First-principles data

| Crystal | Symmetry | System | expt. | Functional | Remark | Result |
|---|---|---|---|---|---|---|
| TiMoGe₂Si₂ | F222, No. 22 | - | - | r2SCAN | - | enthalpy of formation -0.32 eV per atom |
| Al₂AgTi | I4̄m2, No. 119 | - | - | SevenNet-0 (machine-learned potential) | - | GH 16.51 GPa; Hill Young's modulus EH 46.70 GPa; elastic stiffness coefficient c11 112.7 GPa; elastic stiffness coefficient c12 108.2 GPa; elastic stiffness coefficient c13 65.53 GPa; elastic stiffness coefficient c33 119.9 GPa |
| MAX-phase GaNb₂C | - | - | - | PBEsol | - | volume per atom 14.2 A^3/atom |
| NaCl-type LiI | - | uniaxial strain ∥ [001]: +1% | - | PBEsol | - | lowest zone-center optical phonon frequency (negative if imaginary) 142.4 cm⁻¹ |
| O3-RhNaO₂ | - | - | volume 10.75 Å³/atom (diffraction) | WC | - | volume per atom 10.9 A^3/atom |
| ZnMgSe₂ | P3m1, No. 156 | - | - | PET-MAD-S 1.6 (machine-learned potential) | - | GH 21.58 GPa; Hill Young's modulus EH 56.98 GPa; elastic stiffness coefficient c11 83.25 GPa; elastic stiffness coefficient c12 38.98 GPa; elastic stiffness coefficient c13 33.30 GPa; elastic stiffness coefficient c33 97.32 GPa |
| α-GaCuO₂ | - | pressure: 10 GPa | - | vdW-DF-cx | - | lowest zone-center optical phonon frequency (negative if imaginary) 107.6 cm⁻¹ |
| HfSiC2 | R3m | - | - | PBEsol | - | volume per atom 13.0 A^3/atom |
| omega-phase Ti | - | - | - | PBE | - | near-Fermi-level density of states (DOS, window half-width ≈ 0.2 eV) 0.969 states/eV per atom; avg. Fermi velocity vF 2.347 10⁵ m/s |
| ZnBa₂N₂ | I4/mmm, No. 139 | - | - | TPSS | - | CBM effective mass 0.79 m₀ |
| RuW2MoC4 | Pmm2 | - | - | PBEsol | - | mass per unit volume 12.63 g/cm3; mean nearest-neighbor separation 2.165 Å; lattice parameter a 2.881 Å; cell length b 5.601 Å; c-axis length 4.991 Å; mean bond length between the Ru site and its 6 nearest neighbours 2.183 Å |
| antifluorite Li₂S | - | -1.2% equibiaxial strain in (111) | - | AM05 | - | hole effective mass (harmonic mean over directions) 0.719 m₀; strain energy Es 1.282 meV atom⁻¹; average in-plane normal stress (+ tensile, − compressive) -1.172 GPa |
| BN | F-43m | +1.5% biaxial strain in the (001) plane | unstrained BN (cubic, F-43m): band gap 6.4 eV | GW (G₀W₀@PBE) | - | computed band gap Eg 5.63 eV |
| Mo₂WRu | Fm3̄m, No. 225 | - | - | r2SCAN | - | bulk modulus 291 GPa |
| Al₂SrSi₂ | P3̄m1, No. 164 | - | - | PBE | - | enthalpy of formation -0.30 eV per atom |
| NbSiC₂ | P3m1, No. 156 | - | - | optB88-vdW | - | enthalpy of formation 0.06 eV per atom |
| Zn₄Li₄AsP₃ | P4̄3m, No. 215 | - | - | PET-OMAD-S (machine-learned potential) | - | bulk modulus 65 GPa |
| wurtzite CdS | P63mc | - | hole mass 0.8 m_e (density-of-states) | r²SCAN+D3(BJ) | - | hole effective mass (harmonic mean over directions) 0.403 m₀ |
| Au₂NaSb | Fm3̄m, No. 225 | - | - | WC | - | near-Fermi-level density of states (DOS, window half-width ≈ 0.2 eV) 0.323 states/eV per atom; avg. Fermi velocity vF 7.696 10⁵ m/s |
| CdZn2S2Te | P3m1 | - | - | HSE06 | - | computed minimum vertical band gap 1.240 eV |
| Al₄WTa | P4/mmm, No. 123 | - | - | PBEsol | - | near-Fermi-level density of states (DOS, window half-width ≈ 0.2 eV) 0.801 states/eV per atom; orientationally averaged unscreened plasma frequency 4.725 eV; in-plane Drude plasma frequency 5.209 eV; Drude ħω_p (c-axis component) 3.567 eV; directionally averaged resistivity–mean free path product 9.671 10⁻¹⁶ Ω m²; ρ0λ within the basal plane 8.134 10⁻¹⁶ Ω m² |
| rhombohedral GeTe | - | biaxially strained by +2% in the (0001) plane, cell otherwise fixed | unstrained GeTe (R3m): optical gap 0.8 eV (crystalline, approximate absorption edge, probably Burstein-shifted above the true gap) | PBE | - | computed band gap Eg 0.67 eV |
| perovskite KMgF3 | Pm-3m | - | highest zone-centre phonon 457 cm⁻¹ (at room temperature, by far-infrared reflectivity, on a single crystal) | LDA | without LO-TO splitting | highest Γ-point phonon frequency 524 cm⁻¹ |
| CaF2 | Fm-3m | -1% biaxial strain in the (001) plane | unstrained CaF2 (Fm-3m): volume 13.59 Å³/atom (diffraction) | PET-MAD-S 1.6 (machine-learned potential) | - | volume per atom 13.3 A^3/atom |